Within r2SCANh, Sr8Bi12O25 (Pmm2, orthorhombic) is found to have a calculated E_g (with SOC) of 1.61 eV, a calculated density of 7.33 g/cc and a formation energy ΔE_cp relative to the most competing phases of 15 meV atom⁻¹. Within HSE, MgZnO2 (P4/mmm, tetragonal) is found to have a calculated smallest direct gap of 4.71 eV. Experimentally, MgZnO2 (alloy, P63mc) has a band gap of 4.5 eV (film). Within r²SCAN, AgCu2TaSe4 (P-42m, tetragonal) is found to have a calculated density of 6.08 g/cc, a formation energy ΔE_cp relative to the most competing phases of -7 meV atom⁻¹ and a cohesion energy of 4.16 eV/atom. Within HSEsol, Zn8Ge3SiO16 (P-4m2, tetragonal) is found to have a mean atomic volume of 10 Å³/atom. Ni2PdGe2 (P4/nmm) was studied in r²SCAN, where its calculated density equals 8.25 g/cc, its formation energy ΔE_cp relative to the most competing phases equals 177 meV atom⁻¹, its cohesion energy equals 4.42 eV/atom and its density of states at the Fermi energy equals 0.26 per eV per atom. Within r2SCAN+rVV10, Ge2WO2F6 (Pc, monoclinic) is found to have a formation energy from the elements of -2.4 eV/atom. The (221) surface plane of B2 lanthanum arsenide was studied in r2SCAN+rVV10 (remark: perhaps lowered by a distortion), where its surface energy equals 0.8 J m⁻². Ca3Sc8Ga3S16 (R-3m, rhombohedral) was studied in r2SCAN+rVV10, where its formation energy from the elements equals -1.9 eV/atom. Ho2MgGeO6 (Pmc21, orthorhombic) was studied in HSE, where its ε(0) equals 12. The (001) surface plane of V3Ni9Cu3Zn (P21/m, monoclinic) (slab: large) was studied in RPBE, where its H adsorption energy (RPBE) equals -0.29 eV, its S adsorption energy (RPBE) equals -0.90 eV and its RPBE adsorption energy difference E_ads(H) − E_ads(S) equals 0.61 eV. Mg5In4Ga4Se17 (I-4, tetragonal) was studied in r2SCAN+rVV10, where its magnetization M equals 0.0 Bohr magnetons per atom. Within r²SCAN, the (012) surface plane of NiPd3Si4 (P21/m, monoclinic) (spin-paired calculation) is found to have a surface energy of 1.3 J m⁻². Be3Po2Te (Cmc21, orthorhombic) was studied in HSE, where its formation energy from the elements equals -0.3 eV/atom. Within r2SCAN+D4, the (0001) surface plane of Y2Cu2O2(OH)SeS (R-3m, rhombohedral) is found to have a work function φ of 1.6 eV. Within r2SCAN+U, tin tungstate (SnWO4) (Pnna, orthorhombic) is found to have a formation energy from the elements of -2.0 eV/atom. Experimentally, SnWO4 (phase not stated) has a formation enthalpy of -1163 kJ/mol (298 K). Within r²SCAN, Y4O4(O2)F2 (R-3m, rhombohedral) is found to have a mean atomic volume of 13 Å³/atom. Ba8SnO6 (I4/mmm, tetragonal) was studied in r²SCAN, where its mean atomic volume equals 26 Å³/atom. BN (P63/mmc) was studied in r2SCAN+rVV10, where its magnetization M equals 0.0 Bohr magnetons per atom. Within r2SCAN+rVV10, ReSbSiO8 (C2221, orthorhombic) is found to have a formation energy from the elements of -1.9 eV/atom. Sc3Hf6Co8 (I4/mmm, tetragonal) was studied in r²SCAN, where its shear modulus μ equals 78 GPa and its Young's modulus equals 190 GPa. Within r²SCAN, lanthanum tantalate (LaTaO4) (Pbcm, orthorhombic) is found to have a mean atomic volume of 14 Å³/atom. Measurements on LaTaO4 (Cmc21) find a volume of 13.61 Å³/atom (diffraction). Within r²SCAN, Sc12Co6Sn (Im-3, cubic) (elements: metals) (remark: another defect is cheaper) is found to have a lowest formation energy of an A_B + B_A antisite defect pair of 2.56 eV. tin dioxide (SnO2) (P21/c, monoclinic) was studied in HSE, where its calculated smallest direct gap equals 3.20 eV, its calculated density equals 7.03 g/cc and its formation energy ΔE_cp relative to the most competing phases equals 17 meV atom⁻¹. Experiment gives SnO2 (P42/mnm) a band gap of 3.5 eV (approximate). Experiment gives SnO2 (cassiterite, P42/mnm) a density of 6.9 g/cm³ (specific gravity). Ra2Sr2Ta3NbO14 (Pmm2, orthorhombic) was studied in HSE, where its calculated bandgap equals 3.1 eV.